First-principles data

PBEsol run on SrPdAuGe2 (space group F222) finished: atomic volume = 20 Å³/atom
Stillinger-Weber (force field) run on Cd₅SeTe₄ (space group Cm, no. 8) finished: atomic volume = 33 Å³/atom
LDA run on YSc₂AlN₄ (space group Pmmm, no. 47) finished: atomic volume = 11 Å³/atom
PET-OMat-S (machine-learned potential) run on Cs4Sb3As2P (space group Cm) finished: atomic volume = 46 Å³/atom
PBE+D3(BJ) run on tetradymite-type Sb₂SeTe₂ finished: atomic volume = 30 Å³/atom; vs experimental value: volume = 30.32 Å³/atom (302 K, diffraction)
r2SCAN run on YScGeSiO7 (space group P1) finished: atomic volume = 13 Å³/atom
PBEsol run on ZrTiSi₄ (space group Pm, no. 6) finished: atomic volume = 15 Å³/atom
SevenNet-0 (machine-learned potential) run on zinc blende AlSb finished: atomic volume = 30 Å³/atom; vs experimental value: volume = 28.86 Å³/atom (diffraction)
PBE run on NaLiZrMoO₆ (space group R3, no. 146) finished: atomic volume = 12 Å³/atom
PET-MAD-S 1.6+D3(BJ) (machine-learned potential) run on Ga₂TeSe (space group R3m, no. 160) finished: atomic volume = 27 Å³/atom
PBE run on CdZnSn₂O₆ (space group R3, no. 146) finished: atomic volume = 13 Å³/atom
Stillinger-Weber (force field) run on HgZnSSe (space group P3m1, no. 156) finished: atomic volume = 24 Å³/atom